Simulation summary

PBE0-1/3 run on ordered Cd0.75Zn0.25Te (space group #38), +3% strain along [100], no Poisson relaxation finished: calculated smallest direct gap = 2.626 eV, energy relative to the unstrained cell = 6.213 meV/atom, uniaxial stress, positive in tension = 1.950 GPa
r²SCAN+D4 run on ordered Ga2Se2.5S0.5 (space group #8) finished: energy of mixing from Ga2S3 and Ga2Se3 in the Cm structure = 4.831 meV/atom
r²SCAN+rVV10 run on zincblende cadmium selenide (space group #216) finished: volume = 29 Å³ per atom [experiment: CdSe (P63mc): volume 28.05 Å³/atom (diffraction)]
r2SCAN run on MgO2 (space group Pa-3), -1.5% biaxial strain in the (001) plane, other dimensions held finished: lowest optical phonon at the zone centre (negative if imaginary) = 224.5 cm⁻¹, mean electronic relative permittivity = 2.854, long-wavelength refractive index (mean over directions) = 1.690
r2SCAN run on BaTiO3 (space group Amm2), +2.25% shear strain between [100] and [001] finished: lowest optical phonon at the zone centre (negative if imaginary) = 166.0 cm⁻¹, mean electronic relative permittivity = 5.229, long-wavelength refractive index (mean over directions) = 2.287 [experiment: unstrained BaTiO3 (P4mm): electronic permittivity 5.76 (approximate, square of visible refractive index 2.4); unstrained BaTiO3 (orthorhombic, Amm2): refractive index 2.395 (at 589 nm, least principal value)]
HSE06 run on Sr4AuGa (space group #123) finished: bulk modulus = 20 GPa
HSE06 run on Zr2Co2Ag (space group #71), -1.5% isotropic strain within the (001) plane (remark: doubtful: it relaxed to a cell whose proportions differ from the given one's by over 8%) finished: density of states within about 0.2 eV of the Fermi level = 0.528 states/eV per atom, spin polarisation near the Fermi level = -3.20 %, largest spin moment on one atom = 1.697 μB, energy relative to the unstrained cell = 4.231 meV/atom, mean in-plane stress, positive in tension = -2.635 GPa
PET-OMat-S (machine-learned potential) run on InAl2Bi3 (space group #44) finished: volume = 36 Å³ per atom
HSE06 run on Cu2SiS3 (space group #36), uniaxial [100] strain of -2% finished: calculated smallest direct gap = 2.665 eV, energy relative to the unstrained cell = 2.171 meV/atom, uniaxial stress, positive in tension = -1.954 GPa [experiment: unstrained Cu2SiS3 (Cc): band gap 2.56 eV (powder)]
r²SCAN+SOC run on In4Sb3Se (space group #25) finished: density of states within about 0.2 eV of the Fermi level = 0.418 states/eV per atom
HSE06+D3 run on LiH4WNS4 (space group I-4) finished: calculated smallest direct gap = 2.895 eV
vdW-DF run on Ti4C3O (space group Cmmm) finished: volume = 10 Å³ per atom
HSE06 run on AgYTe2 (space group #160) finished: volume = 38 Å³ per atom
r2SCAN run on Sc3AlO (space group #221) finished: density of states within about 0.2 eV of the Fermi level = 0.655 states/eV per atom, Drude plasma energy (mean over directions) = 3.723 eV, resistivity times mean free path, ρλ (mean over directions) = 13.35 10⁻¹⁶ Ω m²
HSE06 run on Zr2RuSi2 (space group Immm), -0.5% uniaxial strain along [001] finished: density of states within about 0.2 eV of the Fermi level = 0.424 states/eV per atom, energy relative to the unstrained cell = 0.419 meV/atom, uniaxial stress, positive in tension = -1.556 GPa
HSE06 run on magnesium metastannate (space group #63) finished: calculated smallest direct gap = 3.832 eV
r2SCAN run on chalcopyrite silver aluminium sulfide, uniaxial [001] strain of -2% finished: lowest optical phonon at the zone centre (negative if imaginary) = 36.07 cm⁻¹, mean electronic relative permittivity = 5.273, long-wavelength refractive index (mean over directions) = 2.296, birefringence (extraordinary less ordinary index) = -0.093 [experiment: unstrained AgAlS2 (chalcopyrite, I-42d): refractive index 2.3]
r²SCAN+D3(BJ)-ATM run on geikielite (magnesium titanate), (11-20) in-plane biaxial strain of +3%, no out-of-plane cell relaxation finished: mean electronic relative permittivity = 4.356, long-wavelength refractive index (mean over directions) = 2.087 [experiment: unstrained MgTiO3 (geikielite (hexagonal), R-3): refractive index 2.19 (mean index)]
r2SCAN run on MoN (space group P63/mmc), +1.2% biaxial strain in the (11-20) plane finished: lattice constant a = 2.866 Å, lattice constant c = 11.53 Å, density = 8.994 g/cm³, mean distance to the nearest neighbour = 2.164 Å, shortest distance from Mo to its first shell of neighbours = 2.142 Å, longest distance from Mo to its first shell of neighbours = 2.235 Å [experiment: unstrained MoN (hexagonal): density 9.18 g/cm³ (theoretical (full) density)]
PBEsol run on TaMo2CrO6 (space group R3) (remark: doubtful; without LO-TO splitting) finished: highest zone-center phonon frequency = 659 cm⁻¹
r2SCAN run on FeNiPd7 (space group #42) finished: density = 11.13 g/cm³, mean distance to the nearest neighbour = 2.642 Å, lattice constant a = 3.873 Å, lattice constant b = 11.36 Å, lattice constant c = 11.65 Å, mean distance from Fe to its 12 nearest neighbours = 2.681 Å
SevenNet-l3i5 (machine-learned potential) run on SrLa2ZnO5 (space group #140) finished: bulk modulus = 102 GPa
MACE-MPA-0 (machine-learned potential) run on ZrAgNi4 (space group F-43m) finished: formation energy = -0.3 eV per atom
PBEsol run on SrMgC2O6 (space group R-3) finished: volume = 11 Å³ per atom
revTPSS run on Sc2B (space group #164), lattice fixed to that of Sc2C finished: density of states within about 0.2 eV of the Fermi level = 1.350 states/eV per atom, mean Fermi velocity = 2.321 10⁵ m/s
BEEF-vdW run on HfTa3Si2 (space group #42) finished: volume = 17 Å³ per atom
r²SCAN+D3(BJ) run on AgBSe2 (space group Cc), at 8 GPa finished: calculated band gap = 0.4 eV
SevenNet-l3i5+D3(BJ) (machine-learned potential) run on MgAg2SnSe4 (space group #121) finished: volume = 27 Å³ per atom
PBEsol run on MnPtCoNi5 (space group #123) finished: lowest optical phonon at the zone centre (negative if imaginary) = 125.1 cm⁻¹
HISS run on VMnAl2 (space group F-43m), -3% uniaxial strain along [110] (remark: doubtful: the k-points may have missed a band edge, or a crossing of bands) finished: calculated band gap = 0.3 eV
MACE-MPA-0 (machine-learned potential) run on HfTi2GeO8 (space group P2/m) finished: volume = 11 Å³ per atom
SevenNet-0 (machine-learned potential) run on Ga4GeP2Se (space group #121) finished: bulk modulus = 56 GPa